Within PET-MAD-S 1.6 (machine-learned potential), TiTaCo (Fmmm) is found to have a V/N of 14.9 A^3/atom.
GaZn2AlNi3 (C2/m) ((010) plane strained biaxially by -1.6%) was studied in DFT-PBEsol, where its V/N equals 12.7 A^3/atom.
Ni2NbSi3 (R3m) was studied in DFT-r2SCAN, where its V/N equals 14.0 A^3/atom.
Within DFT-PBEsol, PtFe2 (P-3m1) (at 20 GPa) is found to have a V/N of 11.9 A^3/atom.
Within PET-MAD-S 1.6 (machine-learned potential), TiWCSi (R3m) is found to have a V/N of 12.9 A^3/atom.
Within DFT-HSE06, Fe6C3N2 (R-3m) (remark: doubtful: a missing or small moment may come from starting with too little spin, or none) is found to have a V/N of 8.8 A^3/atom.
Within PET-OMat-S (machine-learned potential), Ga2GeN (P63/mmc) (at 12 GPa) is found to have a V/N of 13.2 A^3/atom.
Measurements on unstrained TiPt (Pm-3m) find a volume of 16.26 Å³/atom (diffraction). Within PET-MAD-S 1.6 (machine-learned potential), B19 TiPt (Pmma) (+2% biaxial strain in the (100) plane) is found to have a V/N of 15.8 A^3/atom.